First-principles data

GaInAsBi [P3m1]
functional: MACE-MPA-0 (machine-learned potential)
bulk modulus K: 42 GPa

SrMgBr4 [P4/mmm]
functional: DFT (PBEsol)
remark: doubtful
lowest optical-branch frequency at the BZ center (negative for an imaginary mode): -57.16 cm⁻¹

Ru2Si [P6_3/mmc], in the unit cell of Ni2Si
functional: DFT (r2SCAN)
density of states within about 0.2 eV of the Fermi energy: 0.954 states/eV per atom

Gd2O2Te (gadolinium oxytelluride) [I4/mmm]
functional: PET-OMat-S (machine-learned potential)
atomic volume: 20.0 Å^3/atom
measured: volume = 19.67 Å³/atom (diffraction)

InBSb2 [P-4m2]
functional: DFT (PBEsol)
remark: without LO-TO splitting
top zone-centre optical mode: 493 cm⁻¹

LuTaO4 (lutetium orthotantalate) [P-4m2]
functional: DFT (PBE)
remark: doubtful
electron band mass: 0.68 m_e

Ti2NbNiSi8 [Pmm2]
functional: PET-OMat-S (machine-learned potential)
lowest optical-branch frequency at the BZ center (negative for an imaginary mode): -78.71 cm⁻¹

NbW3Se8 [Pmm2]
functional: GFN1-xTB (tight binding)
density of states within about 0.4 eV of the Fermi energy: 0.303 states/eV per atom

Cu2F3 [R-3c], in the unit cell of Ag2F3
functional: HSEsol
maximum local spin moment: 0.423 μB

K2AuInCl6 [Fm-3m]
functional: PET-OMat-S (machine-learned potential)
formation energy per atom: -1.36 eV per atom

WHfO4 [Cmmm], -1.2% isotropic strain within the (001) plane
functional: DFT (PBE)
density of states within about 0.2 eV of the Fermi energy: 0.774 states/eV per atom
strain-induced change in total energy: 3.612 meV atom⁻¹
average in-plane normal stress (+ tensile, − compressive): -3.483 GPa

SnGe13 [Cm], -1% isotropic strain within the (010) plane
functional: GFN1-xTB (tight binding)
strain-induced change in total energy: 1.834 meV atom⁻¹
average in-plane normal stress (+ tensile, − compressive): -1.134 GPa

HfZrGe2O8 [I-4], -1.5% [110] uniaxial strain
functional: DFT (PBE)
remark: doubtful
orientationally averaged effective hole mass (harmonic average): 1.458 m_e

AuAlCl4 [C2/m], 3 GPa
functional: GLLB-SC
orientationally averaged effective hole mass (harmonic average): 2.348 m_e

tellurium-I, +0.8% isotropic strain within the (0001) plane
functional: r2SCAN+D3(BJ)-ATM
remark: without LO-TO splitting
top zone-centre optical mode: 141 cm⁻¹
measured: unstrained Te (P3221): highest zone-centre phonon = 141 cm⁻¹ (Raman at room temperature)

CsAu2Br3 [Cmcm]
functional: PET-OMat-S (machine-learned potential)
lowest optical-branch frequency at the BZ center (negative for an imaginary mode): -43.68 cm⁻¹